DFT results

crystal, space group, case, method, remark, result, expt.
calcium bromide chloride (CaBrCl), "F-43m, no. 216", "(1,1) superlattice", PW91, -, volume 28 Å³ per atom, -
CrPCl, -, nanosheet, vdW-DF-C09, -, largest spin moment on one atom 2.451 μB, -
HfCo2, "Fd-3m, no. 227", -, PET-OMat-S (machine-learned potential), -, volume 13 Å³ per atom, volume 13.68 Å³/atom (diffraction)
SrZnNF, "P4/nmm, no. 129", -, GGA-PBE, -, mean electron mass 0.27 electron masses, -
platinum(IV) selenide (PtSe2), -, "nanosheet, bilayer, 0° twist, Se atop Se", GGA-PBE, -, electron affinity 4.3 eV, -
MoS2, -, "sheet, two layers, parallel, S over S", r2SCAN+rVV10, -, electron affinity 4.2 eV, -
Ba3SrBi2, "Immm, no. 71", -, GGA-PBE, -, energy of formation -0.8 eV per atom, -
Pd2SiGe, "Pmc2_1, no. 26", "(3,3) superlattice", PET-OMAD-S (machine-learned potential), -, volume 15 Å³ per atom, -
TaTiRu2Rh2Co2, "Pmmm, no. 47", "(1,1) superlattice", rSCAN, doubtful: it includes the strain energy of another functional's geometry, energy of formation -0.3 eV per atom, -
Hf2S2TeSe, "P3m1, no. 156", -, optB88-vdW, doubtful: it includes the strain energy of another functional's geometry, energy of formation -1.5 eV per atom, -
tantalum(IV) sulfide (TaS2), -, "nanosheet, bilayer, 0° twist, S atop S", r2SCAN+D3(BJ), -, work function 5.1 eV, -
SrFeO2, "P4/mmm, no. 123", -, revPBE, -, calculated band gap 0.0 eV, -
MoTe2, -, "sheet, two layers, parallel, Te over a hollow", r2SCAN+rVV10, doubtful, ionization potential 5.0 eV, -
indium(II) selenide (InSe), -, "nanosheet, bilayer, one layer rotated by 180°, Se directly above Se", rev-vdW-DF2, -, electron affinity 4.9 eV, -
Co2PdPtNi4, "P2/m, no. 10", "(1,1) superlattice", GGA-PBEsol, -, density 11.62 g/cm³; mean distance to the nearest neighbour 2.533 Å; lattice constant a 4.387 Å; lattice constant b 2.578 Å; lattice constant c 8.397 Å; β of the conventional cell 100.4 °, -
Fe2Co4MnNi, "P4/mmm, no. 123", "(1,1) superlattice", GGA-PBEsol, doubtful, volume 11 Å³ per atom, -
silver subfluoride (Ag2F), "P-3m1, no. 164", -, PW91, -, density of states within about 0.4 eV of the Fermi level 0.121 states/eV per atom, -
BiSbTe3, -, "nanosheet, bilayer, parallel stacking, Te over Sb", PBE+D3(BJ), -, calculated smallest direct gap 0.613 eV, -
BiAsSe2Te, -, "nanosheet, bilayer, parallel stacking, Te over Bi", PBE+D3(BJ), -, lattice constant a 4.021 Å; mean distance to the nearest neighbour 2.833 Å; height between the outermost atoms 16.64 Å; spacing of the two layers' centres 9.789 Å, -
AgAlSeS, "P-4, no. 81", "(2,2) superlattice", GGA-PBEsol, -, density 4.577 g/cm³; mean distance to the nearest neighbour 2.375 Å; lattice constant a 5.764 Å; lattice constant c 10.74 Å; mean distance from S to its 4 nearest neighbours 2.397 Å; mean distance from Se to its 4 nearest neighbours 2.498 Å, -
CsKNa2Au4, "Pmmm, no. 47", "(3,3) superlattice", MACE-MPA-0 (machine-learned potential), -, volume 29 Å³ per atom, -
NiAuZn2, P4/mmm, -, GGA-PBEsol, doubtful: it includes the strain energy of another functional's geometry, energy of formation -0.2 eV per atom, -
InBNSb, "R3m, no. 160", -, GGA-PBEsol, -, volume 17 Å³ per atom, -
HfSn3Se8, "Cm, no. 8", -, optB88-vdW, -, volume 27 Å³ per atom, -
Sn2Ge2SSeTe2, "Pm, no. 6", "(4,4) superlattice", rev-vdW-DF2, -, energy of formation -0.3 eV per atom, -
NbWS4, "P-6m2, no. 187", -, PW91, doubtful, density of states within about 0.4 eV of the Fermi level 0.357 states/eV per atom, -
TiCrN2, "P4/mmm, no. 123", "(1,1) superlattice", MACE-MPA-0 (machine-learned potential), -, volume 9 Å³ per atom, -
NaLiNb2O6, R3, -, GGA-PBE, -, calculated band gap 3.2 eV, -
Sc4AlGaN6, "Pmmm, no. 47", "(1,1) superlattice", PET-MAD-S 1.6+D3(BJ) (machine-learned potential), -, energy of formation -1.8 eV per atom, -
MoNi3, "Pmmn, no. 59", -, GGA-PBE, -, volume 12 Å³ per atom, volume 11.90 Å³/atom (diffraction)
hcp metallic lithium, "P6_3/mmc, no. 194", -, LDA, -, calculated band gap 0.0 eV, "Li (bcc, Im-3m): band gap 0 eV (a metal, no gap)"
Pt3Se4Te2, -, nanosheet, LDA, doubtful: it includes the strain energy of another functional's geometry, energy of formation -0.2 eV per atom, -